DFT results

Au₂KPSe₄ (I222, No. 23) (at 4.5 GPa) was studied in evGW0@r2SCAN, where its computed band gap equals 1.11 eV.
Lu₆P₃TeSe₂ (C2/m, No. 12) was studied in HSE06, where its computed band gap equals 0.00 eV.
Sc₂GeO₅ (Cmc2₁, No. 36) (on the lattice of Sc2SiO5) was studied in HSE06, where its computed band gap equals 5.40 eV.
Within HSE06, Ag₂Sc₃ (P-3m1, No. 164) is found to have a computed band gap of 0.00 eV.
SnN3Cl (P21/m) was studied in PBE0, where its computed band gap equals 3.76 eV.
AlGa₂PAs₂ (P3m1, No. 156) (+1.5% biaxial strain in the (0001) plane) was studied in RS-DDH, where its computed band gap equals 1.53 eV.
Within HSEsol, TiNbMoAl (P4mm) is found to have a computed band gap of 0.00 eV.
PbMgO2 (Pnma) (at 8 GPa) was studied in HSE06, where its computed band gap equals 2.51 eV.
SnNi₈ (I4/mmm, No. 139) was studied in PBEsol+SOC, where its computed band gap equals 0.00 eV.
Zn₂AuZr (F-43m, No. 216) was studied in rSCAN, where its computed band gap equals 0.00 eV.
AuIrLa (P-6m2, No. 187) was studied in HSE06, where its computed band gap equals 0.00 eV.
Within revM06, GeSi₇ (Cmm2, No. 35) is found to have a computed band gap of 1.75 eV.
AlCrCu₂O₄ (C2/m, No. 12) was studied in PBEsol+SOC, where its computed band gap equals 1.32 eV. When AlCrCu2O4 (alloy, R-3m) is measured, the smallest direct gap is 3.17 eV (film, transmittance).
GaInS₃ (Cmc2₁, No. 36) was studied in HSE06+D3(BJ), where its computed band gap equals 2.82 eV. Experiment gives GaInS3 (P61) a band gap of 2.73 eV (imaging spectroscopic ellipsometry).
Within N12-SX, CaMg2Se3 (Immm) is found to have a computed band gap of 3.15 eV.
Within HISS, YNiB2 (Amm2) (at 4 GPa) is found to have a computed band gap of 0.00 eV.
Within HSE06+D3(BJ), Hg₆SeS₅ (P1, No. 1) is found to have a computed band gap of 2.14 eV.
PdWNbZr (Immm, No. 71) (+1% uniaxial strain along [010]) was studied in HSEsol, where its computed band gap equals 0.00 eV.
zinc-blende CdS (F-43m) (-1% biaxial strain in the (110) plane) was studied in TPSS, where its computed band gap equals 1.26 eV. In the lab, unstrained CdS (sphalerite, F-43m) shows a band gap of 2.42 eV (298 K).
AgKF₆ (R-3m, No. 166) (at 4.5 GPa) was studied in DD-RSH-CAM, where its computed band gap equals 5.81 eV.
Within HSE06, In₂K₃Br₅ (I4/mmm, No. 139) (+3.38% shear strain between [110] and [001]) is found to have a computed band gap of 2.52 eV.
IrV (I4₁/amd, No. 141) was studied in r2SCAN-L, where its computed band gap equals 0.00 eV.
wolframite-type magnesium wolframate (P2/c, No. 13) (-0.8% biaxial strain in the (001) plane) was studied in mTASK, where its computed band gap equals 4.45 eV. In the lab, unstrained MgWO4 (P2/c) shows a band gap of 4.95 eV (77 K, excitation threshold of thermally stimulated luminescence).
AlGaSc₃N₅ (R3m, No. 160) (+3% uniaxial strain along [0001], other dimensions held) was studied in r²SCAN, where its computed band gap equals 2.57 eV.
Within HSE06, Ba2ZrTiN4 (P4mm) (+2.4% biaxial strain in the (001) plane) is found to have a computed band gap of 1.95 eV.
Cu₂SrSiSSe₃ (P1, No. 1) was studied in HSE06, where its computed band gap equals 2.30 eV.
BiBr3 (C2/m) (+1% biaxial strain in the (001) plane) was studied in N12, where its computed band gap equals 2.72 eV.
Ga₂WV₃C₂ (P3m1, No. 156) was studied in HSE06, where its computed band gap equals 0.00 eV.
Within HSE03, Ni₂Sc₂Ge (Immm, No. 71) (+3% biaxial strain in the (010) plane) is found to have a computed band gap of 0.00 eV.
Ag₂Sr₂PAs (P-6m2, No. 187) was studied in HSE12+SOC, where its computed band gap equals 0.77 eV.
Ca2CuO2I (R-3m) was studied in TPSS, where its computed band gap equals 2.66 eV.
HfTiW6 (Cmmm) was studied in PBEsol, where its computed band gap equals 0.00 eV.